First-principles data

Calculations on Al2In3P3As2 in R3m with HSE06 hybrid DFT yield a computed Eg (direct) of 1.528 eV.

Calculations on ordered Cs0.5K2.5As in P3m1 with HSE06 hybrid DFT yield a computed Eg (direct) of 0.753 eV and a direction-averaged hole mass mh (harmonic mean) of 1.784 m_0.

With r2SCAN meta-GGA, we obtain for LaLuAl2O6 (lanthanum lutetium aluminum oxide) in P4/mmm (at 6 GPa) a computed Eg (direct) of 4.249 eV.

With DFT (PBEsol), we obtain for Pb2MgZnS4 (lead magnesium zinc sulfide) in Pmm2 a computed Eg (direct) of 1.113 eV.

Calculations on Na2SnF6 in P-31m with HSE06 hybrid DFT yield a computed Eg (direct) of 7.574 eV.

Calculations on C8H10FNO in P-1 with DD-r2SCANH yield a computed Eg (direct) of 5.839 eV.

Calculations on NaBiTi2O6 in C2/m with WC yield a computed Eg (direct) of 2.906 eV. When Bi0.5Na0.5TiO3 (rhombohedral perovskite, R3c) is measured, the band gap is 3.07 eV (powder, UV-vis absorption).

Calculations on LiHS in Pmc21 with evGW0@r2SCAN yield a computed Eg (direct) of 6.329 eV.

Calculations on InLuCl2Br4 in C2 with optB88-vdW yield a computed Eg (direct) of 2.337 eV.

Calculations on Sn3TiS6Se2 in C2 (at 1 GPa) with HSE06 hybrid DFT yield a computed Eg (direct) of 0.904 eV.

With ωB97X, we obtain for UCa2P2O10 in C2/m a computed Eg (direct) of 9.671 eV.

Calculations on As4Se2S3 in C2/c (-3.6% uniaxial strain along [100], other dimensions held) with HSE06+D3(BJ) yield a computed Eg (direct) of 1.387 eV, a direction-averaged hole mass mh (harmonic mean) of 0.378 m_0 and a median photon energy hν for optical transitions of 4.534 eV.

With HISS, we obtain for Mg4Te2I3Br in Cm a computed Eg (direct) of 2.588 eV and a direction-averaged hole mass mh (harmonic mean) of 0.414 m_0.

With B3LYP, we obtain for alpha-CF4 in C2/c a computed Eg (direct) of 11.92 eV.

Calculations on CdZn5Se4Te2 in P31m (+1.6% biaxial strain in the (0001) plane, other dimensions held) with PBEsol0 yield a computed Eg (direct) of 2.239 eV.

Calculations on C4H5BrN2O in P-1 (at 3 GPa) with HSE06+D3(BJ) yield a computed Eg (direct) of 4.711 eV and a direction-averaged hole mass mh (harmonic mean) of 2.073 m_0.

With evGW@r2SCAN, we obtain for HfSeTe in I212121 a computed Eg (direct) of 3.234 eV and a median photon energy hν for optical transitions of 6.041 eV.

Calculations on Sr4ZnCdPb4O2S12 in P-4 with HSE12s yield a computed Eg (direct) of 2.090 eV, a Hill-averaged shear modulus GH of 18.49 GPa, a Hill-averaged Young's modulus of 48.02 GPa, an elastic modulus C11 of 65.64 GPa, an elastic modulus C12 of 32.05 GPa and an elastic modulus C13 of 21.47 GPa.

Calculations on LiAgF2 (lithium silver fluoride) in Pmma with HSE06 hybrid DFT yield a computed Eg (direct) of 2.487 eV.

Calculations on SrCuSeF in P4/nmm (-0.75% biaxial strain in the (001) plane) with HSE06 hybrid DFT yield a computed Eg (direct) of 2.538 eV and a median photon energy hν for optical transitions of 7.144 eV. As measured, SrCuSeF (P4/nmm) has an optical gap of 2.8 eV (at an unstated temperature, by optical transmission, on a film).

Calculations on Zn6Cd2SeSTe6 in Cm with WC yield a computed Eg (direct) of 0.829 eV.

With MN15, we obtain for LaBaS2F in P4/nmm a computed Eg (direct) of 2.678 eV.

Calculations on ordered RuSi0.75Ge0.25 in R3 (-2.4% uniaxial strain along [1-100]) with HSE06 hybrid DFT yield a computed Eg (direct) of 0.785 eV, an energy relative to the unstrained structure of 8.056 meV/atom and an applied uniaxial stress (σ > 0 for tension) of -8.321 GPa.

With DFT-LDA, we obtain for fcc Kr in Fm-3m a computed Eg (direct) of 6.836 eV. Experimentally, Kr (Fm-3m) has a band gap of 11.6 eV (exciton series limit in absorption and reflection).

Calculations on Sr3Sb2O8 in R-3m with GW (G₀W₀@r2SCAN) yield a computed Eg (direct) of 5.100 eV.

Calculations on CdAu2SiSe4 in I-42m with PBE0 yield a computed Eg (direct) of 1.058 eV.

Calculations on ordered Sc2Te0.75Se2.25 in C2 with LC-ωPBE yield a computed Eg (direct) of 5.655 eV.

Calculations on CsGeI2Br in Pmmm with r2SCAN meta-GGA yield a computed Eg (direct) of 2.010 eV.

Calculations on B2PAs in P3m1 (-2.4% biaxial strain in the (0001) plane) with HSE06@PBE yield a computed Eg (direct) of 3.187 eV.

With HSE12, we obtain for Sr2CuZn2Sb3 (strontium copper zinc antimonide) in P63/mmc (at 0.5 GPa) a computed Eg (direct) of 0.332 eV.

Calculations on Al7P4As3 in R3m with DFT (PBEsol) yield a computed Eg (direct) of 2.023 eV.

With BLYP+D3, we obtain for ordered In0.75Al0.25P in Cm a computed Eg (direct) of 0.857 eV. In experiments on In0.75Al0.25P (alloy, P63mc), the band gap is 2.05 eV (nanostructure, 300 K, cathodoluminescence).